Calculations on rhombohedral F6Li2NaW (R-3) with SevenNet-l3i5 (machine-learned potential) yield an elastic constant C44 of 11.47 GPa, a Poisson's ratio (Hill average) of 0.343, a longitudinal speed of sound in a polycrystal of 3.705 km/s, a transverse speed of sound in a polycrystal of 1.811 km/s and an elastic Debye temperature of 257.7 K.

Calculations on Al2PAs (P4/mmm) with GFN1-xTB (tight binding) yield a bulk modulus of 89 GPa.

With OFR2, we obtain for trigonal F6Li2Mo (P312) (biaxial ε∥ = -1%, (0001) plane) a largest spin moment on one atom of 1.665 μB, an energy relative to the unstrained cell of -5.792 meV/atom and a mean in-plane stress, positive in tension of -0.647 GPa.

In the lab, unstrained HgK4P2 (R-3m) shows a volume of 35.78 Å³/atom (diffraction). With DFT-LDA, we obtain for rhombohedral HgK4P2 (R-3m) (biaxial ε∥ = -0.5%, (11-20) plane) a volume of 32.8 Å³ per atom.

Calculations on tetragonal CaS3Sn2 (I4/mmm) with r2SCAN meta-GGA yield a mean electron effective mass of 0.12 electron masses.

Calculations on monoclinic C10H24P2O4 (C2/m) with HSE06+D3(BJ) (remark: doubtful: it includes the strain energy of another functional's geometry) yield a formation energy of -0.31 eV per atom.

Calculations on tetragonal Au2MoNb2 (I4/mmm) with HSE06 hybrid DFT yield a computed band gap of 0.00 eV.

Calculations on monoclinic Ag2AuSn4 (C2/m) with DFT (PBEsol) yield an elastic Debye temperature of 158.6 K.